Computed values

Crystal  Space group  System  measured  Theory  Remark  Result
BaSrGeO4  No. 11  neutral Ba self-interstitial, 28-atom supercell, elemental reference states  -  PBEsol+D3  doubtful: it includes the strain energy of another functional's geometry  defect formation energy 0.0 eV
W3MoCu2Al10  P4/mmm  neutral W vacancy (next to 8 Al and 4 Cu), 32-atom cell, from the pure elements  -  HSE06  doubtful: it includes the strain energy of another functional's geometry  defect formation energy 2.1 eV
NiAl6  No. 148  (10-11) surface, 13.8 Å slab  -  LDA  -  density of states within about 0.2 eV of the Fermi level 0.385 states/eV per atom
Sc6WSb2  P31m  Mg substituting for Sc (11-fold site), 1 in 18  -  r²SCAN  doubtful  substitution energy 1.0 eV
Ni4Cu  No. 87  (110) surface, 11.7 Å slab  -  vdW-DF-cx  -  net moment 0.5 μB per atom
InSb  No. 136  (101) surface, 12.0 Å slab  InSb (F-43m): ionisation energy 4.9 eV  LDA  -  ionization potential 4.8 eV
WSSe  No. 187  I replacing S, on 1 of 8 sublattice sites  -  rev-vdW-DF2  -  substitution energy 2.3 eV
IrSn2  Fm-3m  Ge substituting for Sn, 3.12% Ge  -  vdW-DF3-opt1  doubtful  density of states within about 0.4 eV of the Fermi level 0.472 states/eV per atom
Ca2Pd3  No. 64  -  -  MS-PBEl  -  calculated band gap 0.0 eV
LaNi2In  No. 166  (11-20) surface, 4.4 Å slab  -  r²SCAN  doubtful: the average over energy may be far from the value at the Fermi level itself, and can even change the other way  density of states within about 0.2 eV of the Fermi level 0.843 states/eV per atom
Cu6InO8  No. 225  Pb replacing In, on 1 of 4 sublattice sites  -  r²SCAN+rVV10  -  substitution energy 1.9 eV
Mg2Zn3STe4  R3m  (11-20) surface, 4.3 Å film  -  GGA-PBEsol  -  calculated smallest direct gap 2.557 eV
TiTe2  No. 186  2D form, number of layers: 3  TiTe2 (1T-CdI2 type, P-3m1): work function 5.5 eV ((001) face, very-low-energy electron diffraction)  HSE06+D3(BJ)  doubtful  work function 4.8 eV
NbIr4Al5  No. 123  (110) surface, 4.2 Å slab  -  optB88-vdW  -  density of states within about 0.2 eV of the Fermi level 0.576 states/eV per atom
La3Cu3Al  P21/m  neutral La vacancy (15-fold site), 28-atom cell, from the pure elements  -  r²SCAN+rVV10  -  defect formation energy 2.3 eV
TiMo2SiC4  No. 156  neutral Ti monovacancy, periodic cell with 32 atoms  -  EV93  -  density of states within about 0.4 eV of the Fermi level 0.320 states/eV per atom
LaAu2Ge2  No. 129  neutral Au monovacancy (4-fold site), periodic cell with 30 atoms  -  r²SCAN  -  mean outward shift of the defect site's first shell of neighbours -0.033 Å; largest shift of a host atom 0.107 Å
KLi2AcBi2  P-3m1  -  -  HSE06  -  lattice constant a 4.896 Å; lattice constant c 9.230 Å; density 6.048 g/cm³; mean distance to the nearest neighbour 3.081 Å; shortest distance between two atoms 2.842 Å
MgPbSnS3  P3m1  (11-20) surface, 7.9 Å film  -  LDA  -  electron affinity 3.7 eV
Ti3Cu4Ge2  No. 189  (10-10) surface, 5.3 Å slab  -  HISS  -  work function 3.7 eV
MoPt5Cu4  No. 123  (110) surface, 5.8 Å slab  -  HSE06  -  density of states within about 0.2 eV of the Fermi level 0.471 states/eV per atom
Sc4SiPS2  -  (100) slab, roughly 10 Å in thickness, outermost Sc sites occupied by In  -  WC  -  work function 4.2 eV
Mg2NiGa3  -  (010) film, about 8 Å thick (on the ordered crystal's own axes)  -  vdW-DF2  doubtful  density of states within about 0.2 eV of the Fermi level 0.387 states/eV per atom
RhCoNiAl3  No. 99  (110) surface, 4.1 Å slab  -  BEEF-vdW  -  density of states within about 0.2 eV of the Fermi level 0.741 states/eV per atom; largest spin moment on one atom 0.004 μB
MnCrIr6  No. 187  -  -  SCAN+rVV10  -  volume 13 Å³ per atom
YBiO4  No. 13  (001) surface, 8.2 Å slab  -  r²SCAN+D3(BJ)  -  surface energy 1.4 J/m²
D88 Zr5Si3  -  Bi replacing Zr (8-fold site), dopant: Bi, 5%  -  rev-vdW-DF2  -  density of states within about 0.4 eV of the Fermi level 0.582 states/eV per atom
CsCdTlCl6  No. 149  (11-20) surface, 13.6 Å slab  -  SCAN+rVV10  -  electron affinity 5.1 eV
InSb3S6  No. 11  2D form, 1-layer  -  PET-OMAD-S+D3(BJ) (machine-learned potential)  -  cleavage energy 0.9 J/m²
TiFeCuAl  F-43m  (110) surface, 4.1 Å film  -  r²SCAN  -  density of states within about 0.2 eV of the Fermi level 0.927 states/eV per atom
KGeTe3  No. 2  (001) surface, 13.0 Å slab  -  HSEsol+SOC  -  ionization potential 4.1 eV
Ga2Al3PSb3As  C2  -  -  HSE06  -  energy of formation -0.4 eV per atom